Simulation summary

Task: estimate the PET-OMAD-S+D3(BJ) (machine-learned potential) result for ordered RuGe0.5Si0.5 (space group P2_1, no. 4).
Answer: atomic volume 13.0 A^3/atom

Q: What does HISS+SOC give for YFeIrSi2 (space group I-4m2, no. 119)?
A: The atomic volume is 15.4 A^3/atom.

Task: estimate the DFT-PBEsol result for Mg2CdZnTe4 (space group Pmm2).
Answer: atomic volume 32.2 A^3/atom

Q: What does DFT-PBEsol give for Cr2Rh2C (space group R-3m, no. 166)?
A: The atomic volume is 11.0 A^3/atom.

Q: What does BEEF-vdW give for Fe5Ge (space group P-3m1, no. 164)?
A: The atomic volume is 11.9 A^3/atom.

Task: estimate the PBEsol+D4 result for Be2Zn5S7 (space group R3m, no. 160) ((0001)-plane biaxial strain: +1%).
Answer: atomic volume 17.7 A^3/atom

Q: What does WC give for NaCl-type lutetium bismuthide ([001] axis strained uniaxially by -0.5%)?
A: The atomic volume is 28.8 A^3/atom.

As measured, MoO2 (P21/c) has a volume of 10.96 Å³/atom (diffraction).
Task: estimate the r2SCAN+D3(BJ) result for molybdenum dioxide (MoO2) (space group R3m, no. 160).
Answer: atomic volume 11.2 A^3/atom

Task: estimate the DFT-PBEsol result for MoCu12 (space group Im-3, no. 204).
Answer: atomic volume 12.3 A^3/atom

Q: What does r2SCAN+D3(BJ) give for VWS3Se (space group P3m1) (at 8 GPa)?
A: The atomic volume is 16.3 A^3/atom.

Q: What does r2SCAN+SOC give for NaSr3Pd (space group I4mm, no. 107)?
A: The atomic volume is 43.7 A^3/atom.

Q: What does r2SCAN+D3(BJ) give for Ta2HfS2Se4 (space group P3m1, no. 156) (under an applied pressure of 2 GPa)?
A: The atomic volume is 21.7 A^3/atom.